Computed values

According to GFN1-xTB (tight binding), monoclinic titanium monoxide (remark: doubtful: it relaxed to a cell whose proportions differ from the given one's by over 8%) has a mean atomic volume of 10.8 A^3/atom. In the lab, it shows a volume of 10.80 Å³/atom (diffraction). According to GGA-PBEsol, the hafnium zirconium niobium oxide Hf2ZrNbO8 (No. 38) has a mean atomic volume of 10.8 A^3/atom. According to GGA-PBEsol, InGa2As2Sb (No. 156) (uniaxially strained by +1.2% along [1-100]) has a mean atomic volume of 26.7 A^3/atom. According to PBE+U, EuNi2GeSb (P4/nmm) has a mean atomic volume of 19.0 A^3/atom.